Formula & Space group & Case & Functional & Remark & Magnetization M [μB per atom] & experiment \\
\hline
Ni2O6SbSc & R3 & under biaxial strain of -1.5% in the (11-20) plane & vdW-DF2 & not the ground state & 0.40 & - \\
DyIrSi3 & I4mm & uniaxial [100] strain of -2% & PBEsol & - & 0.92 & - \\
IrO4Pd & Cmmm & under biaxial strain of +1.5% in the (001) plane & AM05 & - & 0.00 & - \\
Ba2LaO6Ru & P-1 & pressurized to 4 GPa & r²SCAN & not the ground state & 0.30 & - \\
BFe6GeSi & P-6 & - & r²SCAN-L & - & 1.42 & - \\
CaMnSn & P4/nmm & - & r²SCAN+rVV10 & - & 0.00 & - \\
AuRh & P-6m2 & on the lattice of IrRh & PBEsol & - & 0.16 & - \\
NiO & R-3m & - & LDA & - & 0.00 & - \\
FeB-type BMn & Pnma & under biaxial strain of -2% in the (100) plane & PBEsol & - & 0.84 & unstrained BMn (Pnma): saturation moment per atom = 0.96 μB \\
Ni2RhTi & I4/mmm & - & SCAN+rVV10 & - & 0.26 & - \\
CrF6Pb & R-3m & - & SOGGA11 & doubtful: it relaxed to a cell whose proportions differ from the given one's by over 8% & 0.25 & - \\
Co2FeSi & Fm-3m & -3.6% [001] uniaxial strain, lateral dimensions fixed & r²SCAN+SOC & - & 1.48 & unstrained Co2FeSi (L2_1 Heusler, Fm-3m): saturation moment per atom = 1.492 μB (5 K, SQUID magnetometry) \\
Cl3Pu & P63/m & +4.5% biaxial (0001) strain at constant perpendicular cell length & PBEsol & - & 1.25 & - \\
CaMnF6 & R-3 & - & PBEsol & - & 0.38 & - \\
MnSiY & P4/nmm & - & PBEsol & - & 0.61 & - \\
Fe3Si & Fm-3m & - & r²SCAN & - & 1.65 & saturation moment per atom = 1.15 μB (D0_3, polycrystal, 300 K, MPMS magnetometry) \\
Co3Ga2Sr & P6/mmm & - & HSE06 & doubtful & 0.83 & - \\
F6MoV & R-3 & uniaxial [11-20] strain of +0.75% & HSE06 & - & 0.62 & - \\
CoFeSiW & F-43m & with the lattice vectors of NbFeCoSi & LDA & - & 0.56 & - \\
Co6Ga2V3Zn & Immm & - & LDA & - & 0.40 & - \\
F6FeIn & P-1 & uniaxial [11-20] strain of -1.5% & HSE06 & - & 0.00 & - \\
K2MnI5Br & I4mm & on the lattice of Rb2MnI5Br & HSE06 & - & 0.33 & - \\
CMn2 & I4/mcm & - & AM05 & - & 0.30 & - \\
SrRuO4F & C2/m & on the lattice of CaRuO4F & r²SCAN & - & 0.14 & - \\